Q: What does r2SCAN meta-GGA give for Mg₂NiAg in P4/mmm, tetragonal?
A: The phonon-limited resistivity at 300 K is 5.0 μΩ cm.

Q: What does DFT (PBEsol) give for YRuO₃ in Pnma, orthorhombic (+2.4% biaxial strain in the (010) plane)?
A: The density of states within about 0.4 eV of the Fermi level is 0.591 states/eV per atom, the spin polarisation near the Fermi level is -28.01 %, the largest spin moment on one atom is 0.528 μB, the energy relative to the unstrained cell is 14.84 meV/atom and the mean in-plane stress, positive in tension is 8.608 GPa.
Experimentally, unstrained YRuO3 (Pnma) has an ordered moment of 0.33 μB (for Ru, 1.7 K, neutron powder diffraction).

Task: estimate the HSE06 hybrid DFT result for Zr₃Co₆Al₂In in Immm, orthorhombic.
Answer: density of states within about 0.4 eV of the Fermi level 0.399 states/eV per atom, spin polarisation near the Fermi level -30.72 % and largest spin moment on one atom 1.848 μB

Q: What does vdW-DF3-opt1 give for Ta4WMoPt2 in Amm2?
A: The density of states within about 0.2 eV of the Fermi level is 0.753 states/eV per atom.

Task: estimate the r2SCAN meta-GGA result for KRb₂Cu₃AsP in R3m, rhombohedral.
Answer: hole mass (harmonic mean over directions) 1.169 m_e, highest zone-centre vibration of the computed cell 359.3 cm⁻¹ and energy of mixing from KRb2Cu3P2 and KRb2Cu3As2 in the R-3m structure -0.371 meV/atom

Q: What does r2SCAN meta-GGA give for VZrSnSe₆ in R3, rhombohedral (remark: doubtful: it includes the strain energy of another functional's geometry)?
A: The formation energy is -0.84 eV per atom.

Task: estimate the DFT (PBEsol) result for AlHfNbO₆ in P3̄1c, trigonal.
Answer: volume 10.8 Å³ per atom

Q: What does DFT (PBEsol) give for Al₂PSb in Cm, monoclinic (on the lattice of Ga2PSb)?
A: The lowest optical phonon at the zone centre (negative if imaginary) is 49.40 cm⁻¹.

Q: What does DFT (PBEsol) give for Rb₂Cu₂TeSe in Amm2, orthorhombic?
A: The formation energy is -0.57 eV per atom.

Task: estimate the WC result for TiAl₃ in Pmmm, orthorhombic (on the lattice of NiAl3).
Answer: computed band gap 0.00 eV
Measurements on unstrained TiAl3 (phase not stated) find a band gap of 0 eV (metallic, no gap).

Q: What does MS1 give for Na₄Li₂PSb in Amm2, orthorhombic?
A: The hole mass (harmonic mean over directions) is 0.693 m_e.

Task: estimate the HSE06 hybrid DFT result for BaSrO₂ in P4/mmm, tetragonal (remark: doubtful: it includes the strain energy of another functional's geometry).
Answer: energy of mixing from BaO and SrO in the Fm-3m structure 46.01 meV/atom

Task: estimate the DFT (PBEsol) result for Y5SbAs4 in Immm (on the lattice of Sc5SbAs4).
Answer: lowest optical phonon at the zone centre (negative if imaginary) 62.23 cm⁻¹

Task: estimate the DFT (PBEsol) result for ScOF in F-43m (remark: without LO-TO splitting).
Answer: highest zone-center phonon 470 cm⁻¹

Task: estimate the r2SCAN meta-GGA result for Sc8CuRuRh2 in I4/mmm.
Answer: density of states within about 0.4 eV of the Fermi level 0.987 states/eV per atom

Task: estimate the r2SCAN meta-GGA result for AlIn₃P₄ in P4̄3m, cubic (-1% uniaxial strain along [111]).
Answer: static dielectric constant 11.6

Task: estimate the r2SCAN meta-GGA result for Ba₂Zn₄Al₂SiGe in Amm2, orthorhombic (-0.75% uniaxial strain along [001]) (remark: without LO-TO splitting).
Answer: highest zone-center phonon 330 cm⁻¹

Q: What does rMS-RPBEl give for WMoSi₂ in Imm2, orthorhombic (on the lattice of WTiSi2)?
A: The density of states within about 0.2 eV of the Fermi level is 0.764 states/eV per atom and the mean Fermi velocity is 5.131 10⁵ m/s.

Task: estimate the HSE06 hybrid DFT result for Zr₂TaRu₆In₃ in Cmmm, orthorhombic.
Answer: volume 16.4 Å³ per atom

Task: estimate the HSE06 hybrid DFT result for BaNbNO2 in P4mm.
Answer: formation energy -2.41 eV per atom

Q: What does DFT (PBEsol) give for CsBr₂ in C2/m, monoclinic?
A: The volume is 43.0 Å³ per atom.

Q: What does HLE17 give for Fe₂PtPd in P4/mmm, tetragonal (+0.8% biaxial strain in the (001) plane)?
A: The density of states within about 0.2 eV of the Fermi level is 0.805 states/eV per atom, the mean Fermi velocity is 3.810 10⁵ m/s, the spin polarisation near the Fermi level is -74.39 % and the largest spin moment on one atom is 3.159 μB.

Task: estimate the DFT-LDA result for MnO in Cmc21.
Answer: largest spin moment on one atom 4.358 μB
Experimentally, MnO (Fm-3m) has an ordered moment of 4.79 μB (for Mn).

Q: What does MACE-MPA-0 (machine-learned potential) give for KNbS₃ in R3̄, rhombohedral?
A: The volume is 26.9 Å³ per atom.